First-principles data

ordered ZnSe<sub>0.5</sub>Te<sub>0.5</sub>(11-20) surface in P3m1, 6.3 Å thick
functional: GGA-PBE
mean distance to the nearest neighbour: 2.481 Å
distance between the film's outermost nuclei: 4.726 Å
shortest distance between two atoms: 2.405 Å

Na<sub>2</sub>AgIn<sub>3</sub>S<sub>6</sub>(010) surface in C2/m, 17.0 Å thick
functional: r²SCAN
electron affinity: 3.54 eV

Ge<sub>7</sub>Si<sub>5</sub> in P3m1, As<sub>Si</sub> defect (site 2 of 5), 1 of 15 replaced
functional: GGA-PBE
substitution energy: 0.49 eV

ordered Sc<sub>0.75</sub>In<sub>0.25</sub>N(100) surface in I4/mmm, 9.0 Å thick
functional: HSE03
ionization potential: 4.38 eV

CoTe<sub>2</sub> (cobalt ditelluride) in Pa-3
functional: GGA-PBE
volume: 21.2 Å³/atom
experiment: CoTe2 (Pnnm): volume = 21.60 Å³/atom (diffraction)

Cu<sub>2</sub>AlN<sub>2</sub>I(100) surface in I-4m2, 3.8 Å thick
functional: GGA-PBE
surface energy: 0.29 J/m2

Hf<sub>3</sub>S<sub>4</sub>Se<sub>2</sub> in P-3m1, V<sub>Hf</sub>[0] defect (next to 6 S), 36 atoms per supercell
functional: GGA-PBE
remark: doubtful: the moment doesn't fit the electron count, so bands are partly filled on this k-mesh
computed gap between filled and empty levels: 0.000 eV

Se (elemental selenium) in P3<sub>1</sub>21
functional: HSE06@PBE
computed widest gap near the Fermi level: 1.016 eV
computed gap between filled and empty levels: 1.016 eV
experiment: band gap = 1.8 eV (0 K)

theta-Al2O3 in C2/m
functional: r²SCAN
computed band gap: 5.27 eV
experiment: band gap = 7.4 eV (θ)

NbN (niobium mononitride) in I4<sub>1</sub>md, (110) facet, 17.5 Å thick
functional: r²SCAN
ionization potential: 2.87 eV

rock-salt nickel monohydride(001) surface, 7.4 Å thick
functional: WC
remark: doubtful
density of states within about 0.2 eV of the Fermi level: 0.532 states/eV per atom

Al2CTe, (11-20) film, about 7 Å thick (on the ordered crystal's own axes), with S for the outermost Te
functional: GGA-PBE
mean distance to the nearest neighbour: 2.047 Å
height between the outermost atoms: 6.007 Å
distance from a replaced site to the nearest atom of the rest of the film: 2.208 Å

CsCd<sub>4</sub>As<sub>3</sub> in C2/m
functional: r2SCAN+D3(BJ)
density of states within about 0.4 eV of the Fermi level: 0.044 states/eV per atom

MgZnO2 in Pmc21
functional: GGA-PBE
volume: 12.3 Å³/atom

ordered CuIn<sub>0.5</sub>Al<sub>1.5</sub>(110) surface in Fmm2, 6.6 Å thick
functional: GGA-PBE
remark: doubtful
density of states within about 0.2 eV of the Fermi level: 0.316 states/eV per atom

Sb<sub>2</sub>SeTe<sub>2</sub> in R3m, two-dimensional structure, 1-layer
functional: PBE+D3(BJ)
remark: doubtful
ionization potential: 5.42 eV